crystal	space group	case	functional	remark	maximum zone-center phonon frequency (no LO-TO splitting) [1/cm]	expt.
rocksalt zirconium monocarbide	-	P = 1.5 GPa	PET-OMAD-S (machine-learned potential)	doubtful: the result may have an error that comes from the set-up or the analysis; without LO-TO splitting	404	ZrC (Fm-3m) at ambient pressure: zone-centre TO phonon = 13 THz (zone-centre optical mode, TO and LO not distinguished)
NaCl-type strontium selenide	-	-	GGA-PBEsol	without LO-TO splitting	137	zone-centre TO phonon = 141 cm⁻¹
InPd	P-6m2, No. 187	-	r2SCAN meta-GGA	without LO-TO splitting	192	-
rocksalt silver(I) chloride	-	P = 4 GPa	GGA-PBEsol	without LO-TO splitting	145	AgCl (Fm-3m) at ambient pressure: highest zone-centre phonon = 105 cm⁻¹ (290 K, far-infrared reflection)
AgCu2In	P-6m2, No. 187	-	GGA-PBEsol	without LO-TO splitting	270	-
cesium silver antimony chloride double perovskite	Fm-3m, No. 225	-	GGA-PBEsol	without LO-TO splitting	269	highest zone-centre phonon = 288 cm⁻¹ (powder, Raman)
RuIrGeSi	P4mm, No. 99	-	MACE-MPA-0 (machine-learned potential)	without LO-TO splitting	351	-
MgZnSe2	R-3m, No. 166	-	GGA-PBEsol	without LO-TO splitting	269	-
Rb2PtC2	P-3m1, No. 164	-	GGA-PBEsol	without LO-TO splitting	1791	highest zone-centre phonon = 1833 cm⁻¹ (powder, Raman)
zinc telluride	-	-	GGA-PBEsol	without LO-TO splitting	186	highest zone-centre phonon = 177 cm⁻¹ (zinc blende, single crystal, 300 K, off-resonance Raman)
hexagonal PtSn	-	P = 6 GPa	PET-OMAD-S (machine-learned potential)	without LO-TO splitting	205	-
NaGe3	Pm-3m, No. 221	-	PBE+D3(BJ)	without LO-TO splitting	235	-